Simulation summary

compound, symmetry, case, method, remark, result, measured
PdGeTe4, P2/m, -, "HSE06, intrinsic part, bands filled at 300 K", -, HSE06 SHC 72 ħ/e S/cm; collinear spin Hall conductivity from HSE06 with spins parallel to the spin current 149 ħ/e S/cm, -
Hf7SiO16(01-1) surface, P1, -, r²SCAN, -, E_surf 1.3 J/m2, -
Y4Ir7Ga6(100) surface, Im-3m, -, r²SCAN, -, E_surf 1.8 J/m2, -
Mg2VO4, I4_1/amd, -, HSE, -, "birefringence Δn (λ = 193 nm, HSE06 bands) 0.219; index of refraction at λ = 193 nm (HSE06) 2.33", -
orthorhombic ZnSiN2, Pna21, -, "AMSET without the carriers' screening of phonons (r2SCAN's bands fitted to HSE06's, with spin-orbit coupling)", -, "ratio of POP to total scattering rate for electrons in the pristine crystal at T = 900 K 95 %; n-type power factor anisotropy at 900 K (AMSET, best-axis peak over worst-axis value at the same doping) 1.2; (S²σ)_max along the best-performing axis (n-type, T = 900 K, AMSET) 4.1 μW/(cm K²); electrical conductivity at an electron concentration of 10¹⁹ cm⁻³ and 900 K (AMSET) 33 S/cm; AMSET carrier mobility at an n-type doping level of 10¹⁹ cm⁻³ and T = 900 K 21 cm²/(V s)", -
MgFeGaO4, Imma, -, "HSE06, on the structure from r2SCAN, of the electrons alone, at long wavelengths", -, optical anisotropy Δn 0.094; index of refraction 1.949, -
CrB-type yttrium monosilicide, -, -, r2SCAN+rVV10, -, volume 22 Å^3/atom, -
AgZn3InS5(012) surface, P1, -, r²SCAN, -, E_surf 0.5 J/m2, -
Sr6Sn2ON, Fm-3m, -, r²SCAN, -, density ρ 4.72 g/cm3; energy above the convex hull of competing phases -17 meV per atom; cohesive energy (E_coh) 3.75 eV per atom; density of states at the Fermi level 0.51 per eV per atom, -
Sr2TaN3, C2/c, -, "Meep, on r2SCAN with the gap of HSE06", -, extinction ratio of the wire grid at 365 nm 0.9 dB; 365 nm transmittance as a wire-grid polarizer 96 %, -
YBi3S6, R-3, -, HSE, with a gap too narrow to bar tunnelling, drain-induced barrier lowering (DIBL) of the n-channel transistor 215 mV/V; inverse subthreshold slope of the n-channel FET 93 mV per decade, -
TbPdAs, Pnma, compare: elements, LDA, 4f levels left out, V0 (LDA) 18.15 Å^3/atom; formation energy in the local density approximation -1.266 eV per atom, -
BaPdIn6(102) surface, P4/mmm, -, r²SCAN, -, E_surf 0.6 J/m2, -
BeGeN2, Pna21, (110) surface, r2SCAN+U, may be polar, E_surf 2.2 J/m2, -
MgSiAsP, I2_12_12_1, -, "AMSET without the carriers' screening of phonons (r2SCAN's bands fitted to HSE06's, with spin-orbit coupling)", -, "hole mobility at 900 K (AMSET) 15 cm²/(V s); maximum p-type power factor at 900 K from AMSET 18.1 μW/(cm K²); p-type Seebeck coefficient S (10¹⁹ cm⁻³, 900 K, AMSET) 480 μV K⁻¹; p-type zT_max at 900 K for an assumed κ_lat 0.99; hole drift mobility along the second-best axis at T = 900 K from AMSET 14 cm²/(V s); polar optical phonon scattering rate of holes in the pure crystal at 900 K 112.4 per ps", -
Zn2GeSe4, I-42m, -, r²SCAN, -, electronic part of the relative permittivity (εel) 6.70; frequency of the lowest Γ-point optical mode 76 cm-1; ω_max(Γ) with LO–TO splitting 291 cm-1; average frequency ω_avg of the polar lattice vibrations 147 cm-1, -
MnInAlS4, R3m, -, r2SCAN+rVV10, -, volume 22 Å^3/atom, -
B20 PtAl, -, -, "r2SCAN, from the Fermi surface", -, average plasma frequency 2.91 eV, -
MgHgTe2, I-42d, -, r²SCAN, -, ε∞ (r2SCAN) 7.62, -
RbHg2In4(131) surface, Cmmm, -, r2SCAN+rVV10, -, E_surf 0.5 J/m2, -
NaCa2OsO6, P2_1, "gap: HSE06, wavelength: 365, period: 100, width: 30, height: 150", "Meep, on r2SCAN", -, extinction ratio of the wire grid at 365 nm 16.3 dB; 365 nm transmittance as a wire-grid polarizer 62 %, -
HfTaPd6, P4/mmm, -, GGA-PBEsol, -, G 93 GPa; elastic modulus 244 GPa, -
ilmenite-type TiSnO3, R-3, (0001) surface, r2SCAN+rVV10, -, ionization energy 4.9 eV, -
lanarkite (monobasic lead sulfate), -, -, DD-r2SCANH with spin-orbit coupling, -, difference between the lowest direct and fundamental band gaps (E_dir − Eg) in DD-r2SCANH 0.19 eV, -
ilmenite-type calcium stannate(0001) surface, -, -, r2SCAN+rVV10, -, ionization energy 4.4 eV, "CaSnO3 (Pnma): ionisation energy 8.207 eV (film, 17 nm, in situ UPS)"
inverse perovskite Ba3SiO, -, -, r²SCAN, -, volume 31 Å^3/atom, -
orthorhombic beryllium silicon nitride(320) surface, Pna2_1, -, r²SCAN, may be polar, E_surf 2.8 J/m2, -
LiSi2P3, Cmc2_1, -, r2SCAN+rVV10, -, theoretical energy band gap 1.7 eV, -
Ba2MnSe3, Pnma, -, r2SCAN+rVV10, -, G 24 GPa; elastic modulus 60 GPa, -
barium zinc oxysulfide (BaZnOS), Cmcm, -, HSE, -, volume 20 Å^3/atom, "volume 19.47 Å³/atom (240 K, diffraction)"
Ag2CdSiTeSe3(010) surface, P1, -, r²SCAN, -, E_surf 0.3 J/m2, -
Cu2InAlSeS3, P1, -, "strained cells' levels (r2SCAN, without spin-orbit coupling)", -, hole deformation potential Ξh 1.0 eV, -